* Al$_{3}$VZr$_{2}$ (R$\bar{3}$m, No. 166), (21$\bar{3}$1)-oriented surface: r²SCAN electron work function 3.81 eV
* Cd$_{7}$CrCu$_{16}$S$_{16}$Sn$_{8}$Te$_{16}$ (Fmm2, No. 42): r2SCAN+rVV10 (remark: the magnetic order is undecided) largest site-resolved magnetic moment 3.37 μ_B, volume magnetization μ$_{0M}$ 0.03 T, FM stabilisation energy against the most favourable competing order -1 meV per magnetic atom
* Ni3Sn-type La3Al (P63/mmc): r2SCAN, from the elastic constants longitudinal sound velocity v$_{l}$ (polycrystalline average) 3.32 km s⁻¹, shear-wave speed in the polycrystal 1.84 km s⁻¹, Debye characteristic temperature from elastic data 194 K [expt.: La3Al (Pm-3m): Debye temperature = 160 K (single crystal, calorimetric, T^3 term of the low-temperature heat capacity in 5 T)]
* Cu$_{4}$Pd (P4$_{2}$/m, No. 84), (001)-oriented surface: r²SCAN surface energy σ 1.74 J/m²
* N$_{2}$PtTi$_{3}$ (P6$_{3}$/mmc, No. 194), (10$\bar{1}$1)-oriented surface: r²SCAN surface energy σ 1.92 J/m²
* fluorite-type F$_{2}$Hg: HSE calculated band gap E$_{g}$ 2.90 eV
* InTa$_{3}$ (P4/mmm, No. 123): r²SCAN shear modulus of elasticity 82 GPa, modulus of elasticity 212 GPa
* B$_{2}$LaNi$_{8}$Sr (P6/mmm, No. 191), (10$\bar{1}$0)-oriented surface, without spin polarization: GGA-PBEsol surface energy σ 1.87 J/m²